First-principles data

| Crystal | Space group | System | Functional | Result | expt. |
|---|---|---|---|---|---|
| RbTiSe2 | R-3m | - | PBE | maximum local moment m_max 0.81 Bohr magnetons; magnetisation μ_0M 0.00 T; abs((N_↑ − N_↓)/(N_↑ + N_↓)) at E_F 0.0 %; min(E_non-FM) − E_FM -1.2 meV per magnetic atom | - |
| Gd2MgSn2 | P4/mbm | - | r2SCAN | mean atomic volume 27.1 Å3/atom | - |
| NaCuMnTe2 | P3m1 | - | r2SCAN+rVV10 | maximum local moment m_max 4.19 Bohr magnetons; magnetisation μ_0M 0.00 T; min(E_non-FM) − E_FM -86 meV per magnetic atom | - |
| MgInPTe | Pmn21 | - | HSEsol | E_f -0.61 eV per atom | - |
| C15 ScCo2 | - | - | PBE | mean atomic volume 13.7 Å3/atom | volume = 13.63 Å³/atom (diffraction) |
| K4MnCl6 | Im-3m | - | r2SCAN+U | mean atomic volume 31.9 Å3/atom | - |
| BaBe2Se3 | Cmcm | - | HSE06 | computed E_gap 3.33 eV | - |
| kesterite Ag2ZnGeS4 | I-4 | - | r2SCAN | computed direct gap E_g^dir 1.45 eV | Ag2ZnGeS4 (tetragonal, I-42m): band gap = 2.5 eV |
| LiGaO2 | Cmc21 | no spin | r2SCAN | mean atomic volume 9.0 Å3/atom | LiGaO2 (Pna21): volume = 10.75 Å³/atom (diffraction) |
| Ca2ZrCu4 | R-3m | - | r2SCAN | E_f -0.11 eV per atom | - |
| NbCd3 | Pm-3m | - | r2SCAN | E_f 0.10 eV per atom | - |
| Rh4GeTe7 | R3 | - | optB86b-vdW | mean atomic volume 22.1 Å3/atom | - |